{"formula": "orthorhombic Ta2W3Mo2", "sg": "Fmm2", "case": "Nb_W (next to 4 Mo and 4 W), with 16.7% niobium", "xc": "PBEsol", "cell parameter a [Å]": 3.179, "unit-cell edge length b [Å]": 4.531, "unit cell dimension c [Å]": 31.36, "mean distance between the dopant and its 8 nearest neighbours [Å]": 2.750, "relative variation of the volume per atom [%]": 0.690}
{"formula": "rhombohedral In2AlGaS6", "sg": "R3", "xc": "PBE", "mean atomic volume [A^3/atom]": 20}
{"formula": "orthorhombic GaAl2PAs2", "sg": "Imm2", "case": "(010) slab, 6.0 Å slab", "xc": "PBE+SOC", "computed direct band gap [eV]": 0.701}
{"formula": "orthorhombic Li2TaNbO6", "sg": "Amm2", "case": "V_O⁰ (next to 1 Nb), pure-element reservoirs, 30-atom supercell", "xc": "PBE", "E_f [eV]": 5.3}
{"formula": "monoclinic Cd2ZnS3", "sg": "C2", "xc": "PET-OMat-S (machine-learned potential)", "mean atomic volume [A^3/atom]": 24}
{"formula": "monoclinic PbCdTeSO6", "sg": "Pm", "xc": "PBE", "remark": "doubtful: it includes the strain energy of another functional's geometry", "alloy formation enthalpy from the Pm parent compounds PbCdS2O6 and PbCdTe2O6 [meV per atom]": 4.626}
{"formula": "orthorhombic PtGe", "xc": "PBEsol", "remark": "doubtful: it includes the strain energy of another functional's geometry", "formation energy per atom [eV atom⁻¹]": -0.5, "observed": "formation enthalpy -90.79 kJ/mol (direct synthesis calorimetry)"}
{"formula": "tetragonal gamma-LiAlO2", "case": "(001) slab, 6.3 Å slab", "xc": "PBE", "surface energy per unit area [J/m2]": 1.5}
{"formula": "hexagonal close-packed Ti", "case": "(0001) slab, 9.2 Å slab", "xc": "PBEsol", "surface energy per unit area [J/m2]": 2.2, "observed": "Ti (P63/mmc): mean surface energy 1.7 J/m²"}
{"formula": "InBi", "case": "film, in (110) orientation,, ~10 Å thick, outermost Bi replaced by N", "xc": "PBE", "average distance from each atom to its closest neighbor [Å]": 2.297, "thickness t measured between outermost atomic centres [Å]": 4.426, "distance from a substituted site to the nearest host atom in the film [Å]": 2.137}
{"formula": "rhombohedral AuAlTe2", "sg": "R3m", "case": "(11-20) slab, 4.5 Å slab", "xc": "SevenNet-0 (machine-learned potential)", "surface energy per unit area [J/m2]": 0.0}
{"formula": "Mo2Fe", "case": "(001) film, about 13 Å thick ({110} on the underlying cubic axes), with Re for the outermost Mo", "xc": "PBE", "magnetic moment [Bohr magnetons per atom]": 0.8}
{"formula": "tetragonal WMoO6", "sg": "P4/nmm", "case": "V_O⁰ (next to 1 W), supercell size: 32 atoms", "xc": "PBEsol", "displacement d_max of the most displaced host atom [Å]": 0.594}
{"formula": "orthorhombic RuVO4", "sg": "Cmmm", "case": "(010) slab, 6.6 Å slab", "xc": "PBEsol", "vacuum work function [eV]": 6.3}
{"formula": "tetragonal BaO2", "case": "Ca_Ba, 1 in every 8 substituted", "xc": "SevenNet-l3i5 (machine-learned potential)", "substitution energy [eV]": 0.2}
{"formula": "tetragonal Ba3CaZr4O12", "sg": "P-42m", "xc": "SevenNet-l3i5+D3(BJ) (machine-learned potential)", "mean atomic volume [A^3/atom]": 15}
{"formula": "tetragonal VIr3", "sg": "I4/mmm", "case": "Ag_Ir (site 2 of 2), 1 in every 24 substituted", "xc": "PBEsol", "DOS within ~0.4 eV of EF [states/eV per atom]": 0.773}
{"formula": "4H-SnS2", "case": "2D sheet, 2 ML", "xc": "LDA", "ionisation energy [eV]": 6.8, "observed": "SnS2 (P-3m1): ionisation energy 6.44 eV (single crystal, 300 K, slight surface contamination, possible band bending, XPS)"}
{"formula": "Al2InGaTeSe3", "sg": "Cm", "xc": "MACE-MPA-0+D3(BJ) (machine-learned potential)", "mean atomic volume [A^3/atom]": 27}
{"formula": "Ti8Si7Ge", "sg": "C2/m", "case": "neutral H interstitial, 32-atom cell", "xc": "PBEsol", "DOS within ~0.4 eV of EF [states/eV per atom]": 0.577}
{"formula": "alpha-GeSe", "sg": "Pnma", "xc": "HSEsol", "computed widest DOS gap near the Fermi level EF [eV]": 1.385, "computed energy separation between the highest filled and lowest empty states [eV]": 1.385, "observed": "band gap 1.13 eV (single crystal, room-temperature absorption)"}
{"formula": "tetragonal CuHf2Sb3", "sg": "P-4m2", "case": "V_Sb⁰ (5-fold site), supercell size: 24 atoms", "xc": "PBE", "average outward displacement of the defect's nearest neighbors [Å]": 0.080, "displacement d_max of the most displaced host atom [Å]": 0.160}
{"formula": "orthorhombic PtNiAl2", "sg": "Pmn21", "case": "(100) slab, 8.2 Å slab", "xc": "r2SCAN", "DOS within ~0.2 eV of EF [states/eV per atom]": 0.397}
{"formula": "rhombohedral SrZrO2", "sg": "R3m", "case": "(11-20) slab, 7.3 Å slab", "xc": "PBEsol", "surface energy per unit area [J/m2]": 0.5}